Computed values

Compound & Space group & System & Theory & Remark & Result & lab value \\
\hline
Hf3Ti3GeSi2 & P-62m & - & PBEsol & without LO-TO splitting & highest zone-center phonon 363 cm-1 & - \\
ZnSnBi2 & Pmmn & - & r2SCAN & - & lattice constant a 3.413 Å; lattice constant b 6.086 Å; lattice constant c 10.59 Å; density 9.089 g/cm³; mean distance to the nearest neighbour 3.001 Å; shortest distance from Zn to its first shell of neighbours 2.968 Å & - \\
Ti$_2$PSn & P6$_3$/mmc & - & PBEsol & - & density of states within about 0.2 eV of the Fermi level 0.800 states/eV per atom & - \\
α-Ga2O3 & R-3c & - & GFN1-xTB (tight binding) & - & volume 10 Å³/atom & Ga2O3 (C2/m): volume 10.44 Å³/atom (273 K, diffraction) \\
Sc4CoCu3 & P4/mmm & -3.6% biaxial strain in the (001) plane, other dimensions held & MACE-MPA-0 (machine-learned potential) & - & energy relative to the unstrained cell 29.48 meV/atom; mean in-plane stress, positive in tension -8.458 GPa & - \\
BaCuAlF6 & P312 & at 1.5 GPa & PBEsol & - & computed smallest direct gap 1.082 eV & - \\
ordered W$_{0.4}$Mo$_{0.6}$ & C2/m & fixed Nb$_2$Mo$_3$ cell & PBEsol & - & density of states within about 0.2 eV of the Fermi level 0.546 states/eV per atom & - \\
CoCuAl$_4$ & C2/m & - & HSE12s & - & density of states within about 0.2 eV of the Fermi level 0.211 states/eV per atom & - \\